Calculated properties

[WC] tetragonal platinum monosulfide: volume = 18.5 Å³ per atom [measured: volume 18.36 Å³/atom (diffraction)]
[SevenNet-0+D3(BJ) (machine-learned potential)] Hf2ZrTiO8 (P2/m): volume = 12.2 Å³ per atom
[PBE+D3(BJ)] orthorhombic AlB6N6P (Fmm2): lattice constant a = 2.650 Å, lattice constant b = 6.760 Å, lattice constant c = 33.20 Å, density = 2.310 g/cm³, mean distance to the nearest neighbour = 1.490 Å
[DFT (r2SCAN)] monoclinic ordered Hf0.5Ti0.5O2 (C2/m), biaxially strained by +4.5% in the (001) plane: mean electron effective mass = 2.91 electron masses
[DFT-PBEsol] tetragonal HfSnO4 (I4_1md): theoretical smallest direct gap = 1.964 eV
[PET-MAD-S 1.6 (machine-learned potential)] rhombohedral Li2HfWSe6 (R3): volume = 21.9 Å³ per atom
[DFT-PBEsol] orthorhombic Fe3MnB2 (Fmm2): density of states within about 0.2 eV of the Fermi level = 0.977 states/eV per atom, spin polarisation near the Fermi level = 6.45 %, largest spin moment on one atom = 1.633 μB
[PET-OMat-S (machine-learned potential)] W2ReS6O3 (Cmmm): bulk modulus = 92 GPa